Q: What does PBEsol+SOC give for CdZn₃SeTe₃ (space group Pmm2, no. 25)?
A: The hole conductivity effective mass (directional harmonic mean) is 0.116 m₀.

Q: What does HSE06+D3 give for Kr (space group P6₃/mmc, no. 194) (at a pressure of 2 GPa)?
A: The relative volume change is -31.70 %.

Task: estimate the LDA result for Sc₃Ti₃W₂Zn₄ (space group I4/mmm, no. 139).
Answer: net magnetization 0.04 μB/atom

Q: What does PET-OMat-S (machine-learned potential) give for Pt₄NiPd₃Si₄ (space group I4̄2m, no. 121)?
A: The volume is 14.4 Å³/atom.

Task: estimate the SevenNet-l3i5 (machine-learned potential) result for SrCuCrAs₂ (space group F222, no. 22).
Answer: volume 20.4 Å³/atom

Task: estimate the r²SCAN result for Co₂NiCu₃Sn₆ (space group R3̄, no. 148) (at a pressure of 16 GPa) (remark: without LO-TO splitting).
Answer: top zone-centre optical mode 310 cm^-1

Task: estimate the LDA result for Ni₂CuAl₃ (space group Cmmm, no. 65).
Answer: computed E_gap 0.00 eV

Q: What does DSH give for SrSnO₃ (space group C2/m, no. 12)?
A: The computed E_gap is 5.39 eV.
As measured, SrSnO3 (Pnma) has a band gap of 3.9 eV (powder, 295 K, UV-Vis-NIR reflectance).

Task: estimate the MACE-MPA-0 (machine-learned potential) result for Ca₃InO (space group Pm3̄m, no. 221).
Answer: lowest zone-center optical phonon frequency (negative if imaginary) 94.05 cm^-1

Task: estimate the PBEsol result for InCu₃O₂ (space group R3̄m, no. 166) (at a pressure of 10 GPa).
Answer: lattice constant a 5.415 Å, mass density 6.878 g/cm^3, avg. NN distance r_NN 1.897 Å and relative volume change -11.75 %

Task: estimate the PBEsol result for BaSr (space group Pm3̄m, no. 221).
Answer: bulk modulus B_0 11 GPa

Q: What does r2SCAN+D3(BJ) give for BaScGeF (space group P4/nmm) (remark: doubtful)?
A: The static dielectric constant ε_0 is 17.6.